Computed values

r2SCAN+SOC gives a neutral Ca vacancy in BaCaMgAu2 in I-4m2 (25-atom cell, from the pure elements) (remark: doubtful: it includes the strain energy of another functional's geometry) a formation energy E_f of 1.3 eV.
PBEsol+D3 predicts that a two-dimensional (2D) nanosheet of Sn₂GeSe₆ in C2/m (2-layer slab) has a VBM depth below vacuum of 5.7 eV.
DD-PBE0 predicts that substitutional Sn on the Ga site in CsGaS₃ in P2₁/c (substituted fraction x = 1/8) (remark: doubtful) has a calculated largest energy gap near the Fermi level of 1.943 eV. As measured, undoped CsGaS3 (P21/c) has a band gap of 2.78 eV (powder, optical absorption edge).
DFT-HSE06 predicts that the neutral Ca vacancy (13-fold site) in dicalcium plumbide in Pnma (24-atom supercell) has a calculated occupied-unoccupied gap of 0.000 eV.
DFT-PBEsol predicts that Si substituting for Ge in PuGe3 in Pm-3m (16.7% Si) (remark: not the ground state) has a D(E) averaged from about 0.4 eV below to about 0.4 eV above EF of 1.450 states/eV per atom, a spin polarization near EF of 59.80 %, a net spin magnetic moment per cell of 9.433 Bohr magnetons and a largest atomic spin magnetic moment of 4.489 Bohr magnetons.
DFT-r2SCAN predicts that substitutional W on the Y site in A-type yttrium oxide in P-3m1 (substituted fraction x = 1/18) has a unit-cell parameter a of 3.641 Å, a length of lattice vector c of 5.847 Å, an average distance from the impurity site to the 7 nearest atoms of 2.361 Å and a relative change in volume per atom of -0.802 %.
DFT-HSE06 predicts that Co₇NiCu₄ in P3m1 (remark: doubtful: the cell isn't fully relaxed) has an E_f of 0.0 eV atom⁻¹.
DFT-PBEsol gives ordered BaLa₃Te₂.₅S₁.₅ in Imm2 an average nearest-neighbor distance around S (CN = 6) of 3.097 Å.
DFT-PBEsol gives ordered LaAs₀.₅Sb₀.₁₂₅P₀.₃₇₅ in I4/mmm an E_f of -1.5 eV atom⁻¹.
PET-MAD-S 1.6 (machine-learned potential) predicts that substitutional Bi on the As site (site 6 of 7) in ordered Ga₀.₆₂₅Al₀.₃₇₅P₀.₁₂₅As₀.₈₇₅ in P1 (substituted fraction x = 1/14) has a ΔE_sub of 1.7 eV.
mBEEF gives substitutional As on the O site (next to 2 Ge and 1 Si) in ordered Ge₀.₅Si₀.₅O₂ in Cmmm (substituted fraction x = 1/32) (remark: doubtful: it includes the strain energy of another functional's geometry) a ΔE_sub of 9.9 eV.
TASK predicts that the (10-10) face of LiRhS₂ in P-3m1 (d_slab = 12.4 Å) has a conduction band minimum below the vacuum level of 4.8 eV.
DFT-PBEsol predicts that TaNi7As2 in I4/mmm (remark: without LO-TO splitting) has a maximum zone-center phonon frequency (no LO-TO splitting) of 288 1/cm.
DFT-PBEsol predicts that Sc₂LiAl₂ in P4/mbm has a Debye temperature from elastic wave velocities of 445.4 K.
DFT-HSE06 predicts that F substituting for O in Y2AuP2O in C2/m (1 in 6) has a D(E) averaged from about 0.4 eV below to about 0.4 eV above EF of 0.117 states/eV per atom.
DFT-PBEsol gives YZrSe3 in P21/m a mean atomic volume of 23 Å3/atom.